Simulation summary

crystal, symmetry, functional, remark, bulk modulus [GPa], expt.
ZrHfGe2O8, I-4, MACE-MPA-0+D3(BJ) (machine-learned potential), -, 220, -
NbTi3N4, Cmmm, DFT (PBEsol), -, 308, -
Al3In2As3Sb2, Cm, PET-MAD-S 1.6 (machine-learned potential), -, 56, -
CaSrAsBr, P4/mmm, DFT (PBE), -, 37, -
BeGePAs, R3m, MACE-MPA-0 (machine-learned potential), -, 85, -
zinc-blende GaAs, -, PBE+D3, -, 68, bulk modulus 74.8 GPa (zincblende)
Be2Br3Cl, Cm, PET-OMAD-S+D3(BJ) (machine-learned potential), -, 13, -
AuAlO2, R-3m, MACE-MPA-0 (machine-learned potential), -, 166, -
In5GaBAlP8, Pm, PET-OMAD-S (machine-learned potential), -, 73, -
Sn2CaSrO6, Fm-3m, revPBE, -, 138, -
NbVO5, Cc, DFT (PBEsol), -, 112, -
GaAl5Pt2Eu2, Amm2, MACE-MPA-0 (machine-learned potential), -, 77, -
SnGeO4, Cmmm, SevenNet-l3i5+D3(BJ) (machine-learned potential), -, 202, -
In2AgCdMg12, I4/mmm, MACE-MPA-0 (machine-learned potential), -, 39, -
ZnCdGeS4, Imma, DFT (PBE), -, 67, -
NiPtMn2, Pmmm, DFT-LDA, doubtful, 286, -
HfIn2SiO7, Cm, SevenNet-l3i5+D3(BJ) (machine-learned potential), -, 110, -
ZnCuS4, P2_1/c, PET-OMat-S (machine-learned potential), -, 70, -
Sn2Si3Ge5, R3m, SevenNet-l3i5 (machine-learned potential), -, 65, -
In5P4As, I-4m2, MACE-MPA-0 (machine-learned potential), -, 66, -
AlF3, R-3m, PET-MAD-S 1.6 (machine-learned potential), -, 129, "AlF3 (R-3c): bulk modulus 53.06 GPa (powder, 295 K, diamond-anvil X-ray diffraction)"
SnGeSi2O8, P1, MACE-MPA-0+D3(BJ) (machine-learned potential), -, 16, -
Zr3TeS2, R32, r2SCAN meta-GGA, -, 122, -
ThSe2S, Pm, rVV10, -, 33, -